First-principles data

Task: estimate the MACE-MPA-0 (machine-learned potential) result for Nb$_{3}$V$_{3}$S$_{8}$ (Pm, no. 6) ((100) biaxial strain, ε = -1.2%).
Answer: volume 18.0 Å³ per atom

Q: What does DFT (r2SCAN) give for Cu$_{2}$Cd$_{2}$N (P4/mmm, no. 123) (P = 6 GPa)?
A: The volume is 14.6 Å³ per atom.

Task: estimate the DFT (r2SCAN) result for rock-salt InSb (Fm-3m) (+0.5% biaxial strain in the (001) plane).
Answer: volume 28.4 Å³ per atom
In experiments on unstrained InSb (F-43m), the volume is 33.98 Å³/atom (diffraction).

Task: estimate the WC result for ilmenite-type LiNbO$_{3}$ (R$\bar{3}$, no. 148).
Answer: volume 11.1 Å³ per atom
When it is measured, the volume is 11.26 Å³/atom (diffraction).

Q: What does DFT (PBEsol) give for ordered Zr$_{0.5}$Ti$_{0.5}$O$_{2}$ (Cm, no. 8) (uniaxial [010] strain of -1.6%)?
A: The volume is 13.2 Å³ per atom.

Task: estimate the r2SCAN+rVV10 result for ordered GeS$_{0.5}$Se$_{0.5}$ (Pm, no. 6) ((001) biaxial strain, ε = +2%).
Answer: volume 23.2 Å³ per atom

Task: estimate the DFT (PBE) result for Fe2Mo2NbSc (Imm2) (+0.5% uniaxial strain along [010]).
Answer: volume 15.5 Å³ per atom

Task: estimate the DFT (PBE) result for ScGaTa2O8 (Imm2) (at 10 GPa).
Answer: volume 11.2 Å³ per atom